{"compound": "tungsten aluminum oxide (WAlO₄)", "space_group": "C2/m", "system": "under biaxial strain of +1% in the (001) plane", "method": "HSE06 hybrid DFT", "volume per atom [Å^3/atom]": 9.9, "lab value": "unstrained WAlO4 (C2/m): volume 9.78 Å³/atom (diffraction)"}